Computed values

Mg₄S₂SeTe [P4mm] was studied in PET-MAD-S 1.6 (machine-learned potential), where its softest optical mode frequency at q = 0 (negative if unstable) equals 59.64 cm^-1.
Within r2SCAN+SOC, WRu₅ [P6̄2m] is found to have a density of states within about 0.2 eV of the Fermi energy of 0.743 states/eV per atom.
Within PET-MAD-S 1.6 (machine-learned potential), MoTa₂W₃ [Amm2] is found to have a formation energy per atom of -0.1 eV/atom.
Within DD-r2SCANH, LaBi₂O₄Br [P4/mmm] (+1.6% axial strain in the [100] direction) is found to have a calculated band gap of 2.5 eV.
KLuS₂ [R3̄m] was studied in WC, where its calculated minimum direct band gap equals 2.923 eV.
Within HSE06+BSE, SrO₂ [Cmcm] is found to have an electron–hole binding energy of the lowest direct excitonic state of 2.595 eV.
cubic Mn₃Ga [Fm3̄m] was studied in r²SCAN (remark: doubtful), where its softest optical mode frequency at q = 0 (negative if unstable) equals 147.4 cm^-1.
Within PBEsol, Ba2MgTeO6 [Fm-3m] (remark: doubtful) is found to have an average lattice thermal conductivity at room temperature of 6.805 W/mK and a κl,avg (300 K, no isotope scattering) of 6.865 W/mK.
Measurements on unstrained AlN (adamantine, P63mc) find a band gap of 6.2 eV (300 K). Within HSE06, AlN [P4₂/mnm] (under biaxial strain of +2% in the (110) plane, other dimensions fixed) is found to have a calculated band gap of 4.9 eV.
Within DD-RSH-CAM, Y2TiMoO8 [I-4] is found to have a calculated minimum direct band gap of 5.154 eV.
ScZrRhCu [F4̄3m] (under biaxial strain of +2.25% in the (001) plane, other dimensions fixed) was studied in HSE06, where its calculated band gap equals 0.0 eV.
Experiment gives YO2 (P21/c) a volume of 17.16 Å³/atom (diffraction). YO₂ [C2/m] was studied in PBEsol, where its mean atomic volume equals 13 Å^3/atom.
Within PET-MAD-S 1.6 (machine-learned potential), SnAs₃ [Pmm2] is found to have a mean atomic volume of 23 Å^3/atom.
HfRuIrAl [F-43m] was studied in r²SCAN, where its cell length a equals 6.242 Å, its theoretical density equals 13.62 g/cm³, its mean distance to the closest neighbouring atom equals 2.703 Å, its shortest Al–neighbor distance in the first coordination shell equals 2.703 Å and its maximum first-shell bond length around aluminum equals 2.703 Å.
CsKRb₂Mg₄P₄ [I4mm] was studied in HSE06, where its mean atomic volume equals 27 Å^3/atom.
CaCdSi [P4/nmm] was studied in PBEsol, where its bulk elastic modulus equals 58 GPa.